{"formula": "Cd4Sn2Se3S5", "sg": "Pm", "xc": "r²SCAN", "ΔE_f [eV/atom]": -0.62}
{"formula": "HfAgCuIn", "sg": "F-43m", "xc": "GGA-PBEsol", "ΔE_f [eV/atom]": -0.11}
{"formula": "RhCaP", "sg": "#198", "xc": "GGA-PBEsol", "ΔE_f [eV/atom]": -1.06}
{"formula": "ZnCa2O3", "sg": "#36", "xc": "HSE", "ΔE_f [eV/atom]": -2.43}
{"formula": "HgPb2S3", "sg": "#12", "xc": "HSE", "ΔE_f [eV/atom]": -0.41}
{"formula": "InSbTe3", "sg": "P2/m", "case": "sheet, 1 layer", "xc": "rev-vdW-DF2", "ΔE_f [eV/atom]": -0.11}
{"formula": "InAuCuIrSc4", "sg": "#10", "xc": "optB88-vdW", "remark": "doubtful: it includes the strain energy of another functional's geometry", "ΔE_f [eV/atom]": -0.71}
{"formula": "Co2La2Ge2N", "sg": "#12", "xc": "GGA-PBEsol", "ΔE_f [eV/atom]": -0.81}
{"formula": "InCaAs", "sg": "#129", "xc": "r2SCAN+SOC", "remark": "doubtful: it includes the strain energy of another functional's geometry", "ΔE_f [eV/atom]": -0.89}
{"formula": "Mg2SnZnO4", "sg": "Pm", "xc": "HSE", "ΔE_f [eV/atom]": -1.90}
{"formula": "Zr2ScMg", "sg": "#99", "xc": "DFT-LDA", "remark": "doubtful: it includes the strain energy of another functional's geometry", "ΔE_f [eV/atom]": 0.01}
{"formula": "Co2La4SiGe3", "sg": "#8", "xc": "GGA-PBEsol", "ΔE_f [eV/atom]": -0.67}
{"formula": "potassium monophosphide (KP)", "sg": "#19", "xc": "PBEsol+D3(BJ)", "remark": "doubtful: it includes the strain energy of another functional's geometry", "ΔE_f [eV/atom]": -0.45}
{"formula": "AlCu6", "sg": "#166", "xc": "BEEF-vdW", "remark": "doubtful: it includes the strain energy of another functional's geometry", "ΔE_f [eV/atom]": 0.00}
{"formula": "calcium indium sulfide (CaIn2S4)", "sg": "#97", "xc": "r²SCAN", "ΔE_f [eV/atom]": -1.15}
{"formula": "HfTaIr6", "sg": "Fm-3m", "xc": "AM05", "remark": "doubtful: it includes the strain energy of another functional's geometry", "ΔE_f [eV/atom]": -0.73}
{"formula": "Rh3CoAs4P4", "sg": "#1", "xc": "GGA-PBEsol", "ΔE_f [eV/atom]": -0.61}
{"formula": "cementite (iron carbide)", "sg": "#62", "xc": "GGA-PBEsol", "ΔE_f [eV/atom]": -0.04, "measured": "formation enthalpy = 19 kJ/mol, or 0.049 eV/atom (powder, high-temperature reaction calorimetry)"}
{"formula": "GaAgMg2SeS3", "sg": "#8", "xc": "GGA-PBEsol", "ΔE_f [eV/atom]": -0.93}
{"formula": "Zn3MgS2Te2", "sg": "#6", "xc": "HSE", "ΔE_f [eV/atom]": -0.83}
{"formula": "Ru2LaGeN", "sg": "#63", "xc": "rev-vdW-DF2", "remark": "doubtful: it includes the strain energy of another functional's geometry", "ΔE_f [eV/atom]": -0.64}
{"formula": "Li2O", "sg": "Fm-3m", "xc": "mBEEF", "remark": "doubtful: it includes the strain energy of another functional's geometry", "ΔE_f [eV/atom]": -2.10, "measured": "formation enthalpy = -142.3 kcal/mol (298 K)"}
{"formula": "V3BC", "sg": "#63", "xc": "GGA-PBEsol", "ΔE_f [eV/atom]": -0.66}
{"formula": "CuGeP2", "sg": "#122", "xc": "HSE", "remark": "doubtful: it includes the strain energy of another functional's geometry", "ΔE_f [eV/atom]": -0.01}